## δ-diyttrium trisulfide [No. 11]
r2SCANh results
theoretical band-gap energy: 2.45 eV
observed: band gap = 2.58 eV (monoclinic)

## K₂ZnSn₂Se₆ [No. 130], structure from r2SCAN with the rVV10 vdW correction
r2SCANh results
theoretical band-gap energy: 2.48 eV
observed: K2ZnSn2Se6 (tetragonal): band gap = 1.71 eV

## dicalcium cuprate [No. 71]
HSE06+D3 results
theoretical band-gap energy: 3.27 eV
observed: band gap = 1.7 eV (electron spectroscopy)

## rhodochrosite (MnCO3) [R-3c]
r2SCAN+U results
theoretical band-gap energy: 4.32 eV

## pyrite-type osmium ditelluride
r2SCANh results
theoretical band-gap energy: 0.56 eV

## sillenite bismuth silicon oxide
r2SCAN0 results
theoretical band-gap energy: 4.70 eV
observed: band gap = 3.25 eV (single crystal, spectroscopic ellipsometry)

## orpiment (arsenious sulfide) [No. 14]
rev-vdW-DF2 results
theoretical band-gap energy: 1.60 eV
observed: band gap = 2.7 eV (monoclinic alpha (orpiment), optical absorption)

## monoclinic chromous sulfide
MS2 results
theoretical band-gap energy: 0.48 eV